DFT results

According to r2SCAN meta-GGA, skutterudite cobalt triarsenide has a net magnetic moment μ of 0.00 μ_B/atom.

According to r2SCAN meta-GGA, La2IrSi [Pmc21] has a net magnetic moment μ of 0.00 μ_B/atom.

According to HSE06 hybrid DFT, Rb2NaTlF6 [Fm-3m] has a theoretical band gap of 5.69 eV.

At the r2SCAN meta-GGA level, EuNi3Cu2 [P6/mmm] shows a theoretical density of 8.92 g/cm3, an energy relative to competing phases of 15 meV per atom, a cohesive energy Ec of 4.10 eV atom⁻¹ and a N(EF) of 1.08 per eV per atom.

At the r2SCAN meta-GGA level, Mn3Co8Si5 [Pm-3m] shows a V/N of 10.8 Å^3/atom.

According to r2SCAN meta-GGA, RbSbF6 (rubidium hexafluoroantimonate) [R-3] has a net magnetic moment μ of 0.00 μ_B/atom.

At the r2SCAN+U level, PbAc2MnO6 [Fm-3m] shows a theoretical density of 9.30 g/cm3 and a N(EF) of 0.051 per eV per atom.

At the r2SCAN+D4 level, CN2S2Cl2 [P-1] shows a theoretical density of 2.08 g/cm3.

According to r2SCAN+rVV10, YHgBr3 [P-3] has a V/N of 34.2 Å^3/atom.

According to HSEsol, Cu2ZnGeSe4 [I-4] has a V/N of 21.3 Å^3/atom. In the lab, Cu2ZnGeSe4 (I-42m) shows a volume of 21.73 Å³/atom (diffraction).

According to HSE06 hybrid DFT, Cs2NaAgCl6 [Fm-3m] has a V/N of 29.6 Å^3/atom.

According to r2SCAN meta-GGA, Ir2Cu [P-6m2] has a theoretical density of 18.33 g/cm3, an energy relative to competing phases of 92 meV per atom, a cohesive energy Ec of 5.96 eV atom⁻¹ and a N(EF) of 0.73 per eV per atom.

According to r2SCAN+rVV10, NaSrTiRuO6 [I-4] has a net magnetic moment μ of 0.00 μ_B/atom.

At the r2SCAN meta-GGA level, Ac4Cu3IrO12 [P-1] shows a formation energy per atom of -2.29 eV atom⁻¹.

At the r2SCAN meta-GGA level, Lu6Ni16Si7 [Fm-3m] shows a net magnetic moment μ of 0.00 μ_B/atom.

At the r2SCAN meta-GGA level, ZrNi4In [F-43m] shows a theoretical density of 9.06 g/cm3, an energy relative to competing phases of -13 meV per atom, a cohesive energy Ec of 4.83 eV atom⁻¹ and a N(EF) of 0.79 per eV per atom.